Computed values

Compound & Space group & System & Method & Remark & Net magnetic moment [μB per atom] & experiment \\
\hline
tetragonal SmNaO₂ & #141 & - & HISS & - & 1.25 & - \\
trigonal CuSrO₆I & #149 & +1.5% uniaxial strain along [1-100] & HSE06 & doubtful: two programs disagree under PBEsol & 0.22 & - \\
rhombohedral Mn₂Sr₂BaO₈ & #160 & - & HSE06 & - & 0.31 & - \\
orthorhombic PtFe₃B₂ & #42 & - & optB86b-vdW & - & 1.09 & - \\
tetragonal PdAu₂Cr & #123 & - & LDA+SOC & - & 1.02 & - \\
tetragonal PtCoBaP₂ & #119 & on the lattice of BaCoNiP2 & vdW-DF2 & - & 0.26 & - \\
monoclinic Sn₂CoI₆ & #12 & - & r2SCAN+rVV10 & - & 0.33 & - \\
tetragonal SnMnTl₂Se₄ & #121 & - & TASK & - & 0.00 & - \\
cubic SnNiFe₂ & #216 & - & r2SCAN+rVV10 & - & 1.40 & - \\
infinite-layer NiLaO₂ & - & -3% biaxial strain in the (100) plane, other dimensions held & r2SCAN & - & 0.23 & - \\
trigonal CrAu₂O₂ & #164 & +1% biaxial strain in the (0001) plane & WC & doubtful: the k-mesh, or the interpolation on it, may be too coarse & 0.54 & - \\
trigonal Mn₂HgCdTe₄ & #156 & - & PBEsol & not the ground state & 1.25 & - \\
tetragonal MnSi₄ & #139 & - & v2-sregTM & - & 0.20 & - \\
ThCr2Si2-type Ir₂GdSi₂ & - & - & HSEsol & - & 0.00 & - \\
trigonal Mn₅Ge & #164 & - & HSE06 & - & 3.45 & - \\
rhombohedral moly disulfide (MoS₂) & #166 & on the lattice of HfS2 & vdW-DF & - & 0.05 & - \\
tetragonal CrRb₂F₅ & #123 & +4.5% biaxial strain in the (001) plane & r2SCAN+rVV10 & - & 0.00 & - \\
tetragonal CoKO₂ & #129 & -2% biaxial strain in the (001) plane & r2SCAN & not the ground state & 1.00 & - \\
tetragonal Cu₃Ti & #139 & on the lattice of TiAl3 & HSE12s & - & 0.26 & - \\
NiAl7 & Fm-3m & on the lattice of TiAl7 & r2SCAN & - & 0.00 & - \\
orthorhombic Pt₅Mn & #65 & -2% biaxial strain in the (010) plane & SCAN+rVV10 & - & 0.86 & - \\
cubic InRuSr₂O₆ & #225 & - & PBEsol & not the ground state & 0.30 & - \\
monoclinic Fe₉Ge & #12 & - & HSE06 & - & 2.55 & - \\
rhombohedral FeCo & #166 & - & PBEsol & - & 2.22 & Fe0.5Co0.5 (Pm-3m): saturation moment per atom 2.42 μB (magnetization) \\
trigonal Al₂Mn₂Ge & #164 & - & BEEF-vdW & - & 0.80 & - \\
Fe2Zn2OS3 & C222 & - & HSE06 & - & 0.00 & - \\
trigonal MoTaS₃Te & #156 & -1% biaxial strain in the (0001) plane & HSE06+D3(BJ) & - & 0.16 & - \\
AlNiP & P63/mmc & on the lattice of MgNiP & PBEsol & - & 0.00 & - \\
orthorhombic VRb₂Cl₃F & #71 & - & PBEsol+U & not the ground state & 0.43 & - \\
tetragonal PdPtFeTa & #119 & -1% biaxial strain in the (001) plane & PBEsol & - & 0.47 & - \\
hexagonal VMoSe₄ & #187 & - & PBEsol & - & 0.14 & - \\
tetragonal AlGa₂AgGd & #119 & - & HSE06 & - & 1.43 & - \\